formula & space group & case & functional & result & experiment \\
\hline
magnesium metagermanate perovskite & - & non-spin-polarized & r2SCAN+U & V/N 10 Å3/atom & MgGeO3 (C2/c): volume = 10.88 Å³/atom (293 K, diffraction) \\
orthorhombic SbSBrCl₆ & Fmm2, No. 42 & - & r2SCAN+D4 & theoretical density 2.76 g/cm3 & - \\
trigonal SrZn₂P₂ & P-3m1, No. 164 & - & LAK & theoretical density 4.42 g/cm3; energy relative to competing phases -104 meV/atom & - \\
rhombohedral lanthanum oxide fluoride & - & - & HSE06+D3 & formation enthalpy -4.1 eV atom⁻¹ & formation enthalpy = -1211 kJ/mol (powder, 298 K, oxide melt drop solution calorimetry) \\
orthorhombic strontium orthoplumbate (Sr₂PbO₄) & Pbam, No. 55 & - & r2SCAN & decomposition energy per O₂ released 3.01 eV per molecule; mass loss as O₂ in the first decomposition step 3.6 % & - \\
orthorhombic SrCaSi & Pnma, No. 62 & - & r2SCAN & electronic dielectric permittivity ε_el (r2SCAN meta-GGA) 12.18 & - \\
double perovskite LiLa₂SbO₆ & - & - & PBE & calculated E_g^dir 4.12 eV & - \\
orthorhombic K₂AuP & Cmcm, No. 63 & - & r2SCAN+rVV10 & V/N 27 Å3/atom & volume = 27.90 Å³/atom (diffraction) \\